DFT results

FePd2Ni6 intermetallic [C2/m] was studied in DFT (PBEsol), where its net magnetic moment equals 0.83 μB per atom.
Within DFT (PBEsol), MgRuCo2C [P4/mmm] (+3% biaxial strain in the (001) plane) is found to have a net magnetic moment of 0.39 μB per atom.
Within HSE06 hybrid DFT, Y2Pd3ZnSi4 [P-4m2] is found to have a volume of 17.0 Å³ per atom.
C14H14B2N2O12Pt [P-1] (at 3 GPa) was studied in r2SCAN+D3(BJ) (remark: without LO-TO splitting), where its highest zone-center phonon frequency equals 3596 cm⁻¹.
the chromium cobalt sulfide CrCo3S4 [P-43m] (+2% biaxial strain in the (001) plane) was studied in rSCAN (remark: doubtful: the average over energy may be far from the value at the Fermi level itself, and can even change the other way), where its density of states within about 0.2 eV of the Fermi level equals 0.834 states/eV per atom.
Ta6MoW4Fe [Imm2] was studied in r2SCAN meta-GGA, where its theoretical band gap equals 0.00 eV.
Within HSE06+D3, C8H16N2O8S2 [P-1] (-0.5% uniaxial strain along [001]) is found to have a lattice constant a of 5.257 Å, a lattice constant b of 6.536 Å, a lattice constant c of 10.38 Å, a density of 1.697 g/cm³, a mean distance to the nearest neighbour of 1.141 Å and a shortest distance from S to its first shell of neighbours of 1.337 Å. Experimentally, C8H16N2O8S2 (P-1) has a = 5.254, b = 6.59, c = 10.342 Å (single crystal, 125 K, single-crystal X-ray diffraction, on the paper's own axes).
KTlBa2Br6 [R3] was studied in r2SCAN meta-GGA, where its mean electron effective mass equals 1.25 electron masses.
Pb3HgTe4 [P4/mmm] was studied in r2SCAN meta-GGA, where its lattice constant a equals 4.548 Å, its lattice constant c equals 12.90 Å, its density equals 8.289 g/cm³ and its mean distance to the nearest neighbour equals 3.187 Å.
B2CY [Pmma] was studied in PET-OMat-S (machine-learned potential), where its formation energy equals -0.50 eV per atom.
Within MACE-MPA-0 (machine-learned potential), HgMg5S4Se2 [P3m1] (-4.5% biaxial strain in the (11-20) plane) is found to have an energy relative to the unstrained cell of 19.27 meV/atom and a mean in-plane stress, positive in tension of -2.480 GPa.
Mg3La3NiPd2 [P-62m] (+1% biaxial strain in the (10-10) plane) was studied in r2SCAN meta-GGA, where its theoretical band gap equals 0.00 eV.
HfZr2Mg3 intermetallic [I4/mmm] (-1% biaxial strain in the (110) plane) was studied in PET-OMAD-S (machine-learned potential), where its volume equals 20.9 Å³ per atom.
Mo2S2Se4Ti [P-3m1] (on the lattice of Hf2TiS2Se4) was studied in DFT-LDA, where its density of states within about 0.2 eV of the Fermi level equals 0.583 states/eV per atom.
the strontium yttrium lutetium fluoride SrYLuF8 [C2/m] was studied in HSE06 hybrid DFT, where its formation energy equals -4.25 eV per atom.
Within r2SCAN meta-GGA, As4Ni2Pd2TiZr2 [Pm] (-3% biaxial strain in the (001) plane) is found to have a reflectance at 589 nm of 53.35 %, a refractive index at 589 nm of 3.511, an extinction coefficient at 589 nm of 3.123, a refractive index at 193 nm of 1.918 and an extinction coefficient at 193 nm of 2.037.
Zr2S3Se [Pm] was studied in N12, where its hole mass (harmonic mean over directions) equals 0.768 m_e.
the thulium cesium telluride TmCsTe2 [R-3m] was studied in MACE-MPA-0 (machine-learned potential) (remark: without LO-TO splitting), where its highest zone-center phonon frequency equals 138 cm⁻¹.
CP2S3Y6 [C2/m] was studied in r2SCAN meta-GGA, where its density of states within about 0.4 eV of the Fermi level equals 0.249 states/eV per atom.
B1 CaO (+1.2% uniaxial strain along [110]) was studied in HSE06 hybrid DFT, where its theoretical band gap equals 5.27 eV. In experiments on unstrained CaO (rock-salt, Fm-3m), the band gap is 7.09 eV.
Within SevenNet-l3i5 (machine-learned potential), K6AsBi [P-6m2] (+1% biaxial strain in the (10-10) plane) is found to have an energy relative to the unstrained cell of 0.468 meV/atom and a mean in-plane stress, positive in tension of 0.177 GPa.
Ge2SSnTe2 [P-3m1] was studied in DFT (PBEsol), where its volume equals 24.9 Å³ per atom.
Within B3PW91, the rubidium cerium sulfide RbCeS2 [R-3m] (+6.75% shear strain between [11-20] and [0001]) is found to have a net magnetic moment of 0.25 μB per atom.
Within WC, PbHgSeTe [P3m1] (remark: doubtful: the gap is so narrow that the bands may be crossed or inverted) is found to have a theoretical smallest direct gap of 0.388 eV.
Within HSE12s, the lanthanum hafnium bismuth oxide LaHfBiO6 [P312] is found to have a theoretical band gap of 3.61 eV.
AuCo2Sn2 intermetallic [Pmma] was studied in MACE-MPA-0 (machine-learned potential), where its bulk modulus equals 124 GPa.
Within r2SCAN meta-GGA, the lanthanum iridium gallium silicide La2Ir3GaSi4 [P-4m2] (at 1.5 GPa) is found to have a volume of 17.8 Å³ per atom.
the gold aluminum gallium oxide Au2AlGaO4 [R-3m] was studied in HSE06 hybrid DFT, where its theoretical smallest direct gap equals 2.623 eV.
Within DFT (PBEsol), the calcium indium iodide CaIn2I4 [C2/m] is found to have a formation energy of -1.09 eV per atom.
Within r2SCAN meta-GGA, Sc5SiTe4 [I4/m] is found to have a volume of 24.7 Å³ per atom.
Within HSE06 hybrid DFT, AlPo2Tl [I4/mcm] is found to have an onset of strong absorption (10 per μm) of 1.930 eV, a reflectance at 589 nm of 38.19 %, a refractive index at 589 nm of 4.082, an extinction coefficient at 589 nm of 0.768, a refractive index at 193 nm of 1.375 and an extinction coefficient at 193 nm of 2.288.
the nickel vanadium oxide NiVO4 [P2/c] was studied in HSE06 hybrid DFT, where its largest spin moment on one atom equals 0.952 μB.